Computed values

Formula	Symmetry	Case	Theory	Remark	Highest phonon wavenumber at q = 0 (without LO–TO splitting) [1/cm]	experimental value
Hf2Pd3Ag	P4mm	-	BEEF-vdW	without LO-TO splitting	179	-
monoclinic InGa₃Se₄Te₂	Cm	-	PET-MAD-S 1.6+D3(BJ) (machine-learned potential)	without LO-TO splitting	278	-
tetragonal V₂Os₃	I4/mmm	-	DFT (PBEsol)	without LO-TO splitting	250	-
1T-SiTe₂	-	-1.2% isotropic strain within the (0001) plane	rVV10	without LO-TO splitting	261	-
rhombohedral BaNi₃	R-3m	ε_[0001] = -2%, uniaxial	hybrid DFT (HSE06)	without LO-TO splitting	158	-
orthorhombic RuIrO₄	Cmmm	-	CHGNet 0.3.0 (machine-learned potential)	without LO-TO splitting	601	-
ZnYGaSe2STe	P1	-	DFT (r2SCAN)	doubtful: it relaxed to a cell whose proportions differ from the given one's by over 8%; without LO-TO splitting	329	-
Cd2Mg3S2Te3	R3m	-1% biaxial strain in the (0001) plane	PET-MAD-S 1.6 (machine-learned potential)	without LO-TO splitting	318	-
monoclinic CaCdZnTe₂Se	C2	-	PET-OMat-S+D3(BJ) (machine-learned potential)	without LO-TO splitting	239	-
AgAlTe2	Pmn21	+0.8% biaxial strain in the (100) plane	PET-OMat-S (machine-learned potential)	without LO-TO splitting	333	-
tetragonal AgBiF₄	I4₁/amd	-	r²SCAN+D4	without LO-TO splitting	422	-
tetragonal CaIr₂SiPb	I4mm	cell parameters taken from CaIr₂SiGe	PET-OMAD-S (machine-learned potential)	without LO-TO splitting	480	-
trigonal Ba₃GeSn₂O₉	P-3m1	-	HSE03	without LO-TO splitting	765	-
c-Zr₃N₄	-	+2% biaxial strain parallel to (001), zero out-of-plane strain	hybrid DFT (HSE06)	without LO-TO splitting	679	-
β-Ge3N4	P63/m	-1% biaxial strain in the (10-10) plane	DFT (r2SCAN)	without LO-TO splitting	932	unstrained Ge3N4 (Fd-3m): highest zone-centre phonon 856 cm⁻¹ (powder, Raman spectroscopy)
trigonal Pt₃SSe₂Te₃	P3m1	ε_[1-100] = +3%, uniaxial	r²SCAN+D3(BJ)	without LO-TO splitting	276	-
In6WO12	R-3	-3.6% uniaxial strain along [0001], other dimensions held	DFT (r2SCAN)	without LO-TO splitting	862	-
orthorhombic LiSb₃O₄Cl₂	Amm2	+3% biaxial strain parallel to (100), zero out-of-plane strain	DFT (PBEsol)	without LO-TO splitting	552	-
rhombohedral Ta₂CoAl₃	R-3m	-	MACE-MPA-0 (machine-learned potential)	without LO-TO splitting	456	-
Mg2ZnC3N6	C2/m	-	DFT (PBEsol)	without LO-TO splitting	2096	-
monoclinic SnBr₂I₂	C2/c	P = 3 GPa	SevenNet-0+D3(BJ) (machine-learned potential)	without LO-TO splitting	253	-
trigonal Ti₂ZrS₄Se₂	P3m1	+1% isotropic strain within the (0001) plane	r²SCAN+D3(BJ)	without LO-TO splitting	355	-
Ti6P	P-31m	-	DFT (PBEsol)	without LO-TO splitting	479	-
orthorhombic TeO₂	Fdd2	under +3% shear between [100] and [010]	DFT (PBEsol)	doubtful: it relaxed to a cell whose proportions differ from the given one's by over 8%; without LO-TO splitting	704	unstrained TeO2 (alpha-TeO2 tetragonal, P41212): highest zone-centre phonon 784 cm⁻¹ (single crystal, polarized Raman)